DFT results

We ran MS2 on a (110) film of IrAl (about 11 Å thick, with Pt for the outermost Al) and found that its electronic density of states near the Fermi level (within about 0.2 eV) is 0.526 states/eV per atom. We ran MACE-MPA-0 (machine-learned potential) on the (001) surface of NbPS (Immm) (12.0 Å film) and found that its γ_surf is 1.54 J/m². We ran PET-OMat-S+D3(BJ) (machine-learned potential) on In2PSb (P3m1) (remark: without LO-TO splitting) and found that its maximum zone-center phonon frequency (no LO-TO splitting) is 286 cm⁻¹. When a neutral Hg-site vacancy in cubic HgCsCl3 (40-atom cell, from the pure elements) is calculated with PET-OMat-S (machine-learned potential), the energy of formation is 1.31 eV. When Pb substituting for Al (next to 4 As) in Al4PAs3 (Pmm2) (1 in 16) is calculated with PBEsol (remark: doubtful: the moment doesn't fit the electron count, so bands are partly filled on this k-mesh), the net magnetic moment of the simulation cell (spin only) is 0.781 Bohr magnetons and the largest on-site spin moment is 0.080 Bohr magnetons. We ran r2SCAN on the (110) face of griceite (LiF) (10.1 Å film) and found that its calculated E_gap is 6.95 eV. Experiment gives bulk LiF (NaCl structure, Fm-3m) a band gap of 13.6 eV. We ran PBEsol on ZnAs2 (I4122) and found that its V/N is 20.8 Å³ per atom. As measured, ZnAs2 (P21/c) has a volume of 23.29 Å³/atom (diffraction). When P substituting for Se in Zn2Mg2S3Se (P3m1) (1 in 4) is calculated with HSEsol (remark: doubtful: the k-mesh, or the interpolation on it, may be too coarse), the net magnetic moment of the simulation cell (spin only) is 0.000 Bohr magnetons and the largest on-site spin moment is 0.000 Bohr magnetons. When the (11-20) surface of Si2CGe (P3m1) (3.4 Å film) is calculated with PET-OMAD-S (machine-learned potential), the γ_surf is 0.62 J/m². When a sheet of ZrSSe is calculated with PBE, the ionization potential (IP) is 5.97 eV. When Nb substituting for V in VWN2 (Pmm2) (1 in 8) is calculated with r2SCAN, the electronic density of states near the Fermi level (within about 0.4 eV) is 0.445 states/eV per atom. We ran PBE+D3(BJ) on a sheet of ZrVS2Se2 (Pm) (2 layers) and found that its cleavage energy is 0.55 J/m².